PBEsol+DMFT run on tetragonal TaPd₂Zn intermetallic (P4/mmm, tetragonal), (110) surface, 4.0 Å thick film finished: calculated band gap = 0.00 eV
r²SCAN run on monoclinic zirconium tantalum carbide Zr₃Ta₅C₈ (Cm, monoclinic), point defect V(Ta)× (site 2 of 5), supercell of 48 atoms finished: mean outward shift of the defect site's first shell of neighbours = 0.085 Å, largest shift of a host atom = 0.106 Å
GGA-PBEsol run on rhombohedral barium platinum gallium arsenide Ba₂Pt₆GaAs (R3̄m, rhombohedral), point defect V(Pt)×, 30-site supercell, all Δμ = 0 relative to the elemental phases finished: formation energy = 0.83 eV
HSE06 run on monoclinic magnesium hafnium oxide Mg₂HfO₄ (100) (C2/m, monoclinic), 5.3 Å thick film finished: electron affinity = 1.61 eV
HSE06 run on Sn3GeRuP4 (P1) finished: energy of mixing from Ge4RuP4 and Sn4RuP4 in the P1 structure = 27.22 meV/atom
GGA-PBEsol run on rhombohedral terbium thallium selenide TbTlSe₂ (112̄0) (R3̄m, rhombohedral), 6.2 Å thick film finished: magnetic moment = 1.50 μB/atom
SevenNet-0 (machine-learned potential) run on trigonal titanium disilicide (TiSi₂) (P3₂12, trigonal), point defect Mg(Ti), substitution level 1/9 finished: substitution energy = 2.58 eV
HSE06 run on MgPt2In (P4/mmm), Hg substituting for In, 1 in 8 finished: substitution energy = 0.66 eV
SCAN0 run on rhombohedral strontium bismuth oxide SrBiO₃ (R3, rhombohedral), point defect N(O) (site 1 of 2), 4.17% N doping finished: calculated gap between filled and empty levels = 2.409 eV, net spin moment of the cell = 1 μB, largest spin moment on one atom = 0.392 μB
r2SCAN+D3(BJ)-ATM run on Pt2Pd (I4/mmm), (110) surface, 7.8 Å film finished: work function = 5.46 eV
r²SCAN run on cubic LaYGaAl intermetallic (F4̄3m, cubic), point defect Zn(Al), substitution level 1/16 finished: density of states within about 0.4 eV of the Fermi level = 0.445 states/eV per atom
GGA-PBEsol run on monoclinic Cs₂TiF₄Cl₂ (C2/m, monoclinic) finished: lattice constant a = 11.25 Å, lattice constant b = 6.851 Å, lattice constant c = 7.158 Å, density = 3.209 g/cm³, mean distance to the nearest neighbour = 2.247 Å, β of the conventional cell = 120.2 °
GGA-PBEsol run on tetragonal HfMnPd₆ intermetallic (P4/mmm, tetragonal), point defect Li(Pd) (next to 4 Hf and 8 Pd), substitution level 1/24 finished: density of states within about 0.4 eV of the Fermi level = 0.624 states/eV per atom, spin polarisation near the Fermi level = 16.13 %, net spin moment of the cell = 16.52 μB, largest spin moment on one atom = 3.958 μB
r²SCAN run on tetragonal NbRu₂Al intermetallic (P4/mmm, tetragonal) finished: volume = 14.6 Å³/atom [experimental value: NbRu2Al (Fm-3m): volume = 14.43 Å³/atom (diffraction)]
r2SCAN0 run on tetragonal potassium magnesium antimonide KMg₄Sb₃ (P4/mmm, tetragonal), point defect V(Sb)× (8-fold site), supercell of 32 atoms finished: largest spin moment on one atom = 0.023 μB
GGA-PBEsol run on cubic tungsten ruthenium germanide WRuGe₂ (110) (Fm3̄m, cubic), 6.5 Å thick film finished: work function = 4.66 eV
r²SCAN run on Ta3W2N5 (P-6m2), neutral N vacancy (site 2 of 3), 40-atom cell finished: density of states within about 0.4 eV of the Fermi level = 0.300 states/eV per atom
r²SCAN run on ScZr3Ru4 (R-3m), (10-10) surface, 6.6 Å film finished: surface energy = 2.54 J/m2
GGA-PBEsol run on orthorhombic titanium palladium silicide TiPdSi (001) (Pnma, orthorhombic), 7.4 Å thick film finished: surface energy = 2.49 J/m2
HSE06 run on tetragonal TiAuAl₂ intermetallic (P4/mmm, tetragonal) finished: formation energy = -0.53 eV/atom
LDA run on monoclinic gallium aluminum phosphide Ga₂AlP₃ (100) (C2, monoclinic), 5.8 Å thick film finished: electron affinity = 5.20 eV
GGA-PBEsol run on CdAs2 (I4122), In substituting for As, 1 in 16 (remark: doubtful) finished: net spin moment of the cell = 0.238 μB, largest spin moment on one atom = 0.024 μB
GGA-PBEsol run on tetragonal Na₆S₂O₉ (I4/mmm, tetragonal), point defect V(O)× (6-fold site), 34-site supercell, all Δμ = 0 relative to the elemental phases finished: formation energy = 5.00 eV
GGA-PBEsol run on monoclinic SnGe₃Se₃Te (Cm, monoclinic) finished: lattice constant a = 7.012 Å, lattice constant b = 4.045 Å, lattice constant c = 13.77 Å, density = 6.053 g/cm³, mean distance to the nearest neighbour = 2.757 Å, mean distance from Sn to its 3 nearest neighbours = 2.832 Å